Simulation summary

hybrid DFT (HSE06) predicts that Na$_3$YCu$_2$Se$_4$ [P2$_1$/m] has a mean atomic volume of 21.8 A^3/atom.

r2SCAN+rVV10 predicts that Pd(AsF6)2 [P-1] has a calculated bandgap energy of 2.47 eV.

r2SCAN+D4 predicts that YbOBr [Pmmn] has a mean atomic volume of 22.9 A^3/atom. As measured, YbOBr (P4/nmm) has a volume of 19.84 Å³/atom (diffraction).

DFT (r2SCAN) gives LiMgPO$_4$ (lithium magnesium phosphate) [R3] a net spin moment of 0.00 μB per atom.